{"compound": "Hf1 Rh3", "space_group": "Pm-3m", "method": "RPBE", "cell length a [Å]": 3.9724, "measured": "a = 3.911 Å (diffraction)"}
{"compound": "m-ZrO2 (-101) slab in vacuum (P21/c, 7 cation layers)", "system": "bare surfaces", "method": "r2SCAN+rVV10", "remark": "not checked against measurements", "mean cation Bader charge QB in cation layer 1 from the surface, averaged over the upper and lower faces [e]": 2.59, "mean cation Bader charge QB in cation layer 2 from the surface, averaged over the upper and lower faces [e]": 2.66, "mean cation Bader charge QB in cation layer 3 from the surface, averaged over the upper and lower faces [e]": 2.67, "mean cation Bader charge QB in cation layer 4 from the surface, averaged over the upper and lower faces [e]": 2.68}
{"compound": "α-quartz SiO2", "space_group": "P3_221", "system": "substitutional Pt on the Si site, overall spin moment 1 μB when the defect charge is +1, 2 μB when it is 0", "method": "HSE", "remark": "the spin is unsure; a lower electronic state was found; such energies were too low in their lab check", "vertical transition energy for radiative electron capture, initial charge state +1 [eV]": 5.02, "vertical optical ionization energy, electron to the conduction band, initial charge state 0 [eV]": 7.48, "vertical emission energy for radiative hole capture at charge state 0 [eV]": 0.35, "vertical absorption energy for exciting a valence band electron to the defect at charge +1 [eV]": 2.80}
{"compound": "titanium substituted on the zirconium site at the 180° domain wall on (010) in ferroelectric Pca2_1 ZrO2", "system": "tetragonal mode preserved across the wall, polar layers in registry, charge state 0, defect at (0, 0, 0) in the nonpolar parent cell, one defect per 54 Å² of wall, wall motion with O remaining inside its cation tetrahedron", "method": "PBEsol on r2SCAN+rVV10 geometries", "remark": "not checked against measurements", "easier-direction activation barrier for a domain-wall step across the defect [eV]": 0.042, "barrier to the wall stepping through the defect in the less favourable direction [eV]": 0.087, "overall barrier to wall passage through the defect, lower-barrier direction [eV]": 0.233, "ΔE_barrier for the DW to pass the defect, overall, harder direction [eV]": 0.233, "energy barrier for moving the defect-free domain wall over the same wall area [eV]": 0.098}
{"compound": "isolated neutral In–La diatomic system", "system": "lowest state found, φ defined by V(r) = (Z_1Z_2e²/4πε_0r)φ(r)", "method": "scalar-relativistic r2SCAN", "remark": "not checked against measurements", "interatomic screening function at 0.8 Å separation": 0.0148, "interatomic screening function at 0.9 Å separation": 0.0105, "interatomic screening function at 1 Å separation": 0.00737}
{"compound": "α-Al2O3", "system": "substitutional Sb on the Al site, overall spin moment 0 μB when the defect charge is 0, 1 μB when it is -1", "method": "HSE", "remark": "such values missed their lab check", "reorganization energy in charge state 0, from the optimized geometry of charge state -1 [eV]": 1.72, "Huang–Rhys factor in charge state 0, starting from the geometry of charge state -1": 48, "effective mode energy in charge state 0, one-dimensional 0/-1 configuration coordinate [meV]": 30, "effective mode energy in charge state -1, one-dimensional 0/-1 configuration coordinate [meV]": 27, "emission FWHM at 0 K for hole capture in charge state -1 [eV]": 0.62}
{"compound": "amorphous In-Hf-Zn oxide (In:Hf:Zn = 3:1:2)", "method": "HSE", "remark": "a learned potential made the glass; not checked against measurements", "mean conduction-band effective mass [m_0]": 0.288}
{"compound": "hydroxyl-covered anatase TiO2(001) with a terminal OH density of 4.7 × 10¹⁴ cm⁻²", "system": "C atom (in C9H21O6Ti; bonded to 2 O and 2 C) of the adsorbed product of the step O-Ti(OiPr)3* + O3 → O-Ti(OiPr)2(OCMe2-OOOH)* (earlier: Ti(OiPr)4 binds at O-H and loses OiPr as iPrOH), θ = 0.78 nm⁻²", "method": "r2SCAN on r2SCAN+rVV10 geometries", "remark": "the real surface's full reconstruction is left out; the product may have lower forms", "ground-state Bader charge of C [e]": 1.03, "q_Bader(C) with the core hole (hole charge included) [e]": -0.05, "Bader electrons gained by the adsorbate upon core-hole creation (overestimates the charge transfer)": 0.14}